DFT results

- Ga2AlPAs2 (space group I-4m2): GW (G₀W₀@PBE) theoretical smallest direct gap 2.096 eV
- SnPtSe2S2, freestanding sheet, +4.5% equibiaxial in-plane strain: GLLB-SC theoretical smallest direct gap 1.933 eV
- diopside (CaMgSi2O6): PBE0@PBE theoretical smallest direct gap 7.537 eV
- cubic CdTe, [111] axis strained by +2.4%, remaining dimensions unchanged: DFT (r2SCAN) theoretical smallest direct gap 1.034 eV; vs expt.: unstrained CdTe (sphalerite, F-43m): band gap = 1.5 eV (at Γ)
- HfGeSi2O8 (space group Pm): HSE06@PBE theoretical smallest direct gap 3.861 eV
- SrPbPBr (space group Pmm2), in the BaPbPBr lattice: AM05 (remark: doubtful: the gap is so narrow that the bands may be crossed or inverted) theoretical smallest direct gap 1.084 eV
- Mg2WGeO6 (space group R3): hybrid DFT (HSE06) theoretical smallest direct gap 2.810 eV
- Sc2InGa2N5 (space group R-3m): DFT (LDA) theoretical smallest direct gap 1.326 eV
- Mo4SSe7 (space group P3m1), +2% biaxial strain in the (0001) plane, other dimensions held: DFT (LDA) theoretical smallest direct gap 0.815 eV
- LiAgGeO3 (space group Pmm2), +1% uniaxial strain along [001]: DFT-PBE theoretical smallest direct gap 1.072 eV
- BiSbS3, freestanding sheet: DFT-PBEsol theoretical smallest direct gap 0.914 eV
- argutite (GeO2): hybrid DFT (HSE06) theoretical smallest direct gap 2.710 eV; vs expt.: band gap = 4.6 eV (rutile)
- cubic K2SiF6 (space group Fm-3m), +1% biaxial strain in the (001) plane: B3LYP theoretical smallest direct gap 9.500 eV; vs expt.: unstrained K2SiF6 (Fm-3m): optical gap = 9.6 eV (powder, 7.3 K, exciton peak in synchrotron VUV luminescence excitation spectrum)
- 2H-WSe2, -0.75% biaxial strain parallel to (0001): GFN1-xTB (tight binding) theoretical smallest direct gap 2.084 eV; vs expt.: unstrained WSe2 (2H, P63/mmc): smallest direct gap = 1.73 eV
- Zn3S2Se (space group I-4m2): PBE+D3(BJ) theoretical smallest direct gap 1.711 eV
- Cs2ZnBr4 (space group Pnma): HSE06@PBE theoretical smallest direct gap 5.063 eV